At the MS-B86bl level, ordered Ba0.5Sr0.25Ca0.25Te (space group I4/mmm, No. 139) shows a formation energy of -1.8 eV per atom.
At the r2SCAN meta-GGA level, CuAu-ordered InCuS2 (space group P-4m2, No. 115) (-1% biaxial strain in the (001) plane) shows a lowest optical phonon at the zone centre (negative if imaginary) of 66.12 cm⁻¹.
According to optPBE-vdW, SnPb2CaTe4 (space group P2/m, No. 10) (remark: doubtful) has a hole mass (harmonic mean over directions) of 0.109 m_e.
According to DFT-LDA, wurtzite CdTe (space group P63mc) has a volume of 34 Å³ per atom. In experiments on CdTe (F-43m), the volume is 34.01 Å³/atom (diffraction).
According to LAK, ZrMo2N (space group Cmmm, No. 65) has a density of states within about 0.2 eV of the Fermi level of 0.750 states/eV per atom and a mean Fermi velocity of 3.365 10⁵ m/s.
According to r2SCAN meta-GGA, Ga3BP3As (space group Amm2) has an electron effective mass of 0.29 electron masses.
At the PBEsol+U level, ZnB2O4 (space group C2/c, No. 15) shows a transverse speed of sound in a polycrystal of 4.274 km/s and an elastic Debye temperature of 720.7 K.
At the r2SCAN meta-GGA level, ordered Mg0.2Cd0.4Hg0.4S (space group R3m, No. 160) shows a hole mass (harmonic mean over directions) of 0.292 m_e.